Simulation summary

[PW91] rubidium lithium bismuth oxide (RbLiBi₂O₆) [R3, No. 146] (remark: doubtful: the gap is so narrow that the bands may be crossed or inverted): calculated energy band gap = 0.1 eV
[HSE06@PBE] β-quartz O₂Si: calculated energy band gap = 7.4 eV; vs experiment: O2Si (amorphous, fused silica): band gap = 9.0 eV (298 K)
[HSE06@PBE] Ga3AlO6 [Cm], +2% uniaxial strain along [001], other dimensions held: calculated energy band gap = 4.3 eV; vs experiment: Al0.5Ga1.5O3 (alloy, monoclinic beta, C2/m): band gap = 5.15 eV (film, XPS energy loss onset)
[mBJ] ordered CoGe₀.₂₅Si₀.₇₅ [R3, No. 146], +3% biaxial strain in the (0001) plane, other dimensions held: calculated energy band gap = 0.0 eV
[PBEsol] Ga4PAs2Sb [Pmm2]: calculated energy band gap = 0.2 eV
[HSE06@PBE] BrFNa₂ [R-3m, No. 166], on the lattice of Na2FCl: calculated energy band gap = 4.3 eV
[r2SCAN+rVV10] palladium nickel silicide (Pd₃Ni₅Si₈) [Cm, No. 8]: calculated energy band gap = 0.0 eV
[HSE06+D3(BJ)] Li2TaSbO6 [R3]: calculated energy band gap = 4.6 eV
[HSE06@PBE] vacancy-ordered double perovskite K2PtBr6 [Fm-3m]: calculated energy band gap = 2.2 eV
[LAK] InSbSeTe₂, nanosheet, +0.5% biaxial strain in its plane: calculated energy band gap = 0.9 eV
[HSE06@PBE] SSe₂TeZn₄ [C2, No. 5]: calculated energy band gap = 2.1 eV
[HSE06@PBE] I₃K₄P₃ [Cm, No. 8]: calculated energy band gap = 2.7 eV